First-principles data

## tetragonal Al1 O4 P1 (space group No. 82)
r2SCAN results
volume: 15 Å³/atom
measured: volume 12.94 Å³/atom (diffraction)

## cubic Gd2 O7 Zr2 (space group No. 227)
r2SCAN results
volume: 13 Å³/atom

## orthorhombic Cd5 Hg3 Pd5 S3 (space group No. 47)
r2SCAN+rVV10 results
volume: 19 Å³/atom

## rhombohedral C3 Nb3 Y1 (space group No. 160)
r2SCAN results
volume: 14 Å³/atom